compound & symmetry & system & functional & remark & calculated band gap E$_g$ [eV] & observed \\
\hline
rhombohedral BiNbLi$_2$O$_6$ & #146 & under biaxial strain of -1% in the (0001) plane & GGA-PBE & - & 1.77 & - \\
tetragonal IrCo & #129 & P4/nmm ordered phase, 17% dissimilar pairs & r²SCAN & - & 0.00 & - \\
orthorhombic PdPt$_5$Ge$_2$Si & #38 & - & DFT-LDA & - & 0.00 & - \\
monoclinic GeSi$_3$O$_8$ & #5 & - & HSE06@PBE & - & 6.74 & - \\
monoclinic ZrHfO$_4$ & #14 & under biaxial strain of +1.5% in the (001) plane & WC & - & 3.47 & - \\
tetragonal HfO$_2$ & #87 & - & GGA-PBEsol & doubtful & 3.90 & HfO2 (phase not stated): band gap = 5.8 eV (approximate) \\
orthorhombic Ta$_3$NaO$_8$ & #59 & uniaxial strain ∥ [010]: +2.4% & GGA-PBEsol & - & 3.13 & - \\
Sb$_2$S$_3$ & - & freestanding sheet, uniaxial strain ε$_{xx}$ = +1.6%, x ∥ shortest lattice vector & HSE06@PBE & - & 1.15 & - \\
monoclinic KCsGe$_2$Br$_6$ & #6 & in the CsRbGe$_2$Br$_6$ lattice & r2SCAN+D3(BJ) & - & 3.49 & - \\
YScIn2N4 & Fmmm & - & DFT-LDA & - & 1.10 & - \\
orthorhombic PdTi$_2$ZrSi$_4$ & #47 & - & DFT-LDA & - & 0.00 & - \\
orthorhombic Sn$_2$SbVO$_6$ & #25 & in the Sn$_2$SbNbO$_6$ lattice & HSE & - & 0.00 & - \\
trigonal AlIn$_2$As$_3$ & #156 & - & GW (G0W0@PBE) & - & 0.84 & - \\
tetragonal MgNaAs & #129 & uniaxial strain ∥ [001]: +1.5% & WC & - & 0.84 & - \\
ReWNbS$_6$ & - & freestanding sheet, isotropic in-plane strain of +1.2% & HSE06@PBE & - & 1.63 & - \\
alpha-GeSe & - & uniaxial strain ∥ [001]: -3% & PBE0@PBE & - & 1.59 & unstrained GeSe (orthorhombic, Pnma): band gap = 1.16 eV \\
orthorhombic FeSb$_2$S$_4$ & #62 & 3 GPa & GGA-PBEsol & doubtful: the gap is so narrow that the bands may be crossed or inverted & 0.11 & - \\
trigonal ReNbSSe$_3$ & #156 & - & DFT-LDA & - & 0.00 & - \\
B82 InNi$_2$ & - & - & AM05 & - & 0.00 & - \\
Ga3AlO6 & R3 & - & r²SCAN & - & 3.69 & Al0.5Ga1.5O3 (alloy, monoclinic beta, C2/m): band gap = 5.15 eV (film, XPS energy loss onset) \\
trigonal Si$_3$C$_2$Sn & #156 & under biaxial strain of -1.2% in the (0001) plane & GGA-PBE & - & 0.00 & - \\
monoclinic Mo$_3$WS$_8$ & #8 & - & r2SCAN+D3(BJ)-ATM & - & 1.03 & - \\
orthorhombic TlYGe & #63 & - & DFT-LDA & - & 0.00 & - \\
Heusler Pd$_2$LiSi & - & - & DFT-LDA & - & 0.00 & - \\